Computed values

Crystal	Symmetry	System	expt.	Functional	Result
RbNaPtSe2	Cmc2_1, orthorhombic	-	-	r²SCAN+rVV10	calculated smallest direct gap 1.80 eV
NbIBr2Cl	Immm, orthorhombic	-	-	r²SCAN+rVV10	magnetic moment per atom 0.00 μB/atom
TlCuF4	I4/mcm, tetragonal	-	-	DFT-r2SCAN	volumetric mass density 6.63 g/cm3; energy relative to the most stable decomposition products 117 meV atom⁻¹; cohesive energy 3.39 eV atom⁻¹
SnTe2S6	P-3	-	-	r²SCAN+rVV10	magnetic moment per atom 0.00 μB/atom
Rb3PdF5	P4/mbm, tetragonal	-	-	r²SCAN+rVV10	bulk modulus B0 31 GPa
CaPdCl6	P-31c, trigonal	-	-	r²SCAN+rVV10	volume per atom 25.8 Å³/atom
KFeO2	I-42d, tetragonal	-	KFeO2 (Pbca): formation enthalpy = -691 kJ/mol (298 K, thermochemical tables)	r²SCAN+rVV10	ΔHf -1.83 eV atom⁻¹
LaWN3	Pna2_1, orthorhombic	-	-	r²SCAN+rVV10	ΔHf -1.28 eV atom⁻¹
CuPN2	Pna2_1, orthorhombic	-	-	DFT-HSE06	calculated bandgap 3.84 eV
Ga3Al2As3Te3	P31m, trigonal	-	-	DFT-r2SCAN	volume per atom 26.8 Å³/atom
AlF3	R-3m, rhombohedral	-	AlF3 (trigonal, R-3c): density = 3.1 g/cm³	DFT-r2SCAN	volumetric mass density 2.60 g/cm3; energy relative to the most stable decomposition products 260 meV atom⁻¹
TiRuOsGe	P4/nmm, tetragonal	-	-	DFT-r2SCAN	magnetic moment per atom 0.00 μB/atom
SbO2F	Cc, monoclinic	-	-	r²SCANh	magnetic moment per atom 0.00 μB/atom
NaCrHfTe4	Cm, monoclinic	-	-	DFT-r2SCAN	volumetric mass density 5.77 g/cm3; energy relative to the most stable decomposition products 15 meV atom⁻¹; cohesive energy 3.70 eV atom⁻¹
Ac2NiPdO6	P2_1/c, monoclinic	-	-	r²SCAN+U	largest site-resolved magnetic moment 1.61 μB; saturation magnetisation μ_0M_s 0.00 T; magnetic energy difference ΔE = E_other − EFM (lowest-energy other order) -37 meV per magnetic atom
HfRhSn	P-62c, hexagonal	-	-	DFT-PBE	volumetric mass density 11.65 g/cm3; energy relative to the most stable decomposition products -97 meV atom⁻¹; cohesive energy 5.81 eV atom⁻¹; density of states at the Fermi energy 0.42 per eV per atom
TlBa2SbO6	C2/m, monoclinic	-	-	DFT-r2SCAN	mass of O2 liberated in step 1 per unit mass of starting material 2.3 %
Zn2(NH2)P	Cm, monoclinic	-	-	DFT-r2SCAN	volume per atom 13.3 Å³/atom
TlCdF3	P3m1	-	-	DFT-r2SCAN	magnetic moment per atom 0.00 μB/atom
LuOI	R-3m	-	-	r²SCAN+rVV10	modulus of rigidity 23 GPa; elastic modulus (E) 59 GPa
ThGeO4	I4_1/a, tetragonal	-	ThGeO4 (I41/amd): volume = 14.24 Å³/atom (diffraction)	DFT-PBE	volume per atom 13.0 Å³/atom
Ca3Bi2Sb	P6_3/mcm, hexagonal	-	-	DFT-r2SCAN	volume per atom 34.0 Å³/atom
Ba2LuIrO6	Fm-3m	-	-	DFT-r2SCAN	magnetic moment per atom 0.20 μB/atom
TaPt2	I4/mmm	no spin	-	DFT-PBE	calculated bandgap 0.00 eV
ThOsI	P-3m1	-	-	r²SCAN+rVV10	volumetric mass density 9.78 g/cm3; energy relative to the most stable decomposition products 50 meV atom⁻¹; cohesive energy 6.29 eV atom⁻¹; density of states at the Fermi energy 0.54 per eV per atom
Cu2O(SeO4)	P-1, triclinic	-	-	DFT-r2SCAN	calculated smallest direct gap 0.82 eV
BaAl2Se4	I422, tetragonal	-	-	DFT-r2SCAN	magnetic moment per atom 0.00 μB/atom
Na8Li25F33	P-1, triclinic	-	-	r²SCAN+rVV10	magnetic moment per atom 0.00 μB/atom
CaPt4In2	I4/mcm, tetragonal	treated as non-magnetic	-	DFT-r2SCAN	ΔHf -0.68 eV atom⁻¹
Bi2Ir2O7 pyrochlore	-	-	-	DFT-r2SCAN	volumetric mass density 11.01 g/cm3; energy relative to the most stable decomposition products -9 meV atom⁻¹; cohesive energy 4.63 eV atom⁻¹; density of states at the Fermi energy 0.37 per eV per atom
ordered Na0.5Li0.5TaO3	Immm, orthorhombic	ion: Li, by: vacancy	-	the learned potential PET-MAD (on structures that it relaxed and DFT didn't)	activation energy for Li vacancy hopping (machine-learned force field) 0.64 eV; Li vacancy migration barrier for 3D diffusion (machine-learning potential) 2.72 eV
Li5Mn3O8	P1, triclinic	-	-	DFT-r2SCAN	volume per atom 8.3 Å³/atom